DFT results

[DFT (r2SCAN)] hexagonal LaAuZn (space group P63/mmc, hexagonal): net moment = 0.00 μB/atom
[DFT (r2SCAN)] monoclinic Os2ReO6 (space group P21/c, monoclinic): volume = 10.8 Å³/atom
[DFT (r2SCAN)] tetragonal NiPdSi2 (space group P4/nmm, tetragonal), non-spin-polarized: energy of formation = -0.40 eV/atom
[hybrid DFT (HSE06)] rhombohedral TlYS2 (space group R-3m, rhombohedral): computed least direct gap = 3.27 eV
[r2SCAN+rVV10] Tl4SiS4 (space group Cc): energy of formation = -0.63 eV/atom
[DFT (PBE)] orthorhombic LuScO3 (space group Pnma, orthorhombic): computed least direct gap = 4.62 eV
[DFT (PBE)] LuMn6Ge6 (space group P6/mmm): energy of formation = -0.29 eV/atom
[DFT (r2SCAN)] Sr8Ni (space group I-4m2): computed band gap = 0.00 eV
[r2SCAN+U] rhombohedral FeNF3 (space group R-3m, rhombohedral): volume = 14.0 Å³/atom
[DFT (r2SCAN)] tetragonal SrCdSiS4 (space group I-4, tetragonal): density = 3.52 g/cm³, energy above competing phases = 16 meV/atom, cohesive energy = 4.06 eV/atom; vs expt.: SrCdSiS4 (orthorhombic): density = 3.559 g/cm³ (single crystal, calculated from X-ray cell)
[hybrid DFT (HSE06)] trigonal Hf2OSe3 (space group P-3m1, trigonal): computed band gap = 1.00 eV
[DFT (r2SCAN)] orthorhombic Ti5As6 (space group Cmc21, orthorhombic): net moment = 0.00 μB/atom
[DFT (r2SCAN)] monoclinic LiGd2RuO6 (space group P21/c, monoclinic): energy of formation = -2.68 eV/atom
[DFT (r2SCAN)] orthorhombic Cr2S2Cl (space group Pnma, orthorhombic): density = 3.55 g/cm³, energy above competing phases = 39 meV/atom, cohesive energy = 3.93 eV/atom
[DFT (PBE)] orthorhombic TmNiSi (space group Pnma, orthorhombic): shear modulus = 67.3 GPa, Young's modulus = 170 GPa
[DFT (PBE)] orthorhombic Na2CoS2 (space group Ibam, orthorhombic): computed least direct gap = 0.62 eV
[DFT (PBE)] monoclinic Na2Cu2TiS4 (space group Cm, monoclinic): volume = 20.9 Å³/atom
[r2SCAN+rVV10] orthorhombic InF (space group Fddd, orthorhombic): density = 5.24 g/cm³, energy above competing phases = 143 meV/atom, cohesive energy = 3.52 eV/atom
[DFT (r2SCAN)] orthorhombic Li3OsO4 (space group Fdd2, orthorhombic): net moment = 0.00 μB/atom
[r2SCANh] CsInO2 (space group R-3m): net moment = 0.00 μB/atom
[r2SCAN+rVV10] orthorhombic Ti3VMo3 (space group Pmm2, orthorhombic), non-spin-polarized: volume = 15.6 Å³/atom
[DFT (r2SCAN)] orthorhombic Er2Co3Al9 (space group Cmcm, orthorhombic): volume = 15.3 Å³/atom
[r2SCANh] rhombohedral KNaNb2O6 (space group R3, rhombohedral): net moment = 0.00 μB/atom
[r2SCAN0] cubic CsLiMoO4 (space group F-43m, cubic): computed least direct gap = 7.45 eV, density = 3.23 g/cm³, energy above competing phases = 80 meV/atom; vs expt.: optical gap = 4.2 eV (single crystal, optical absorption edge)